{"compound": "Ti-Mn-Al-Ga compound TiMnAlGa", "space_group": "I4/mmm", "method": "HSE06", "remark": "doubtful", "volume [Å³/atom]": 15.7}
{"compound": "Zr3O (zirconium oxide)", "space_group": "P6322", "method": "PBEsol", "volume [Å³/atom]": 17.4, "experiment": "Zr3O (R-3c): volume 17.83 Å³/atom (diffraction)"}
{"compound": "Ba2RuRhGe2 (barium ruthenium rhodium germanide)", "space_group": "P-4m2", "method": "vdW-DF-C09", "energy of formation [eV/atom]": -0.61}
{"compound": "Co-Al compound Co3Al", "space_group": "Fm-3m", "method": "LDA", "net moment [μB/atom]": 0.93}
{"compound": "BaSrHfNbO6", "space_group": "F-43m", "method": "MACE-MPA-0 (machine-learned potential)", "energy of formation [eV/atom]": -3.19}
{"compound": "RbBa2AgBr6 (rubidium barium silver bromide)", "space_group": "R3", "method": "PBEsol", "lowest optical phonon at the zone centre (negative if imaginary) [cm⁻¹]": 32.61, "mean electronic relative permittivity": 3.218, "long-wavelength refractive index (mean over directions)": 1.794, "birefringence (extraordinary less ordinary index)": -0.016}
{"compound": "FrYTe2 (francium yttrium telluride)", "space_group": "P63/mmc", "method": "HISS", "calculated band gap [eV]": 2.33}
{"compound": "Cu2STe", "space_group": "R3m", "method": "PET-MAD-S 1.6 (machine-learned potential)", "remark": "without LO-TO splitting", "top optical phonon [cm-1]": 340}
{"compound": "ε1-Cu3Ge", "system": "+1.5% biaxial strain in the (001) plane", "method": "PBEsol", "volume [Å³/atom]": 12.4}
{"compound": "BaTiN2", "space_group": "I-42d", "system": "at 10 GPa", "method": "r²SCAN", "static permittivity": 18.0}
{"compound": "RuSi", "space_group": "Cmcm", "method": "LAK", "calculated band gap [eV]": 0.00, "experiment": "RuSi (P213): band gap 0.31 eV (activated resistivity)"}
{"compound": "NaFeI4", "space_group": "I-4", "method": "PBEsol", "remark": "not the ground state; without LO-TO splitting", "top optical phonon [cm-1]": 239}